First-principles data

Experiment gives Fe2PO5 (Pnma) an ordered moment of 4.22 μB (for Fe, the larger of two iron sites, at 12.1 K). DFT (PBEsol) gives beta-Fe2PO5 [I41/amd] a mean density of states in a window of roughly ±0.4 eV centred on E_F of 0.533 states/eV per atom and a maximum local spin moment of 3.700 Bohr magnetons.
DFT (PBE) predicts that Fe2Co3Ni [P3m1] ((11-20) biaxial strain, ε_∥ = +3%, ε_⊥ = 0) has a magnetic moment of 1.84 μB per atom.
DFT-LDA gives TaMoSe4 [P-6m2] (remark: doubtful: it includes the strain energy of another functional's geometry) an enthalpy of formation of -0.77 eV atom⁻¹.
Experimentally, BiI (C2/m) has a band gap of 0.09 eV (ARPES). GW (G0W0 from PBEsol) predicts that beta-BiI has a theoretical lowest direct band-gap energy E_dir of 1.320 eV.
r2SCAN meta-GGA gives ScInO3 [P63/mmc] a mean atomic volume of 12.8 Å^3/atom.
In experiments on unstrained VSi2 (P6222), the band gap is 0 eV (a metal, no gap). DFT (PBE) gives C40 VSi2 (uniaxial strain ∥ [11-20]: -1.5%) a theoretical band gap of 0.00 eV.
When TiFeO3 (ilmenite, R-3) is measured, the ordered moment is 4 μB (for Fe). DFT (PBE) gives TiFeO3 [R3m] a maximum local spin moment of 3.433 Bohr magnetons.
In experiments on SiC (F-43m), the shear modulus is 192 GPa (zinc blende (3C, beta), quoted earlier experiment), the Young's modulus is 400 GPa (β, ceramic), the C11 is 395 GPa, the C12 is 142 GPa (zinc blende (3C, beta), quoted earlier experiment) and the C44 is 256 GPa (β, single crystal, 298 K). RPBE gives 3C-SiC [F-43m] a Hill shear modulus of 190.1 GPa, a Hill-averaged Young's modulus of 438.5 GPa, a c11 of 387.6 GPa, a c12 of 122.5 GPa and a c44 of 242.1 GPa.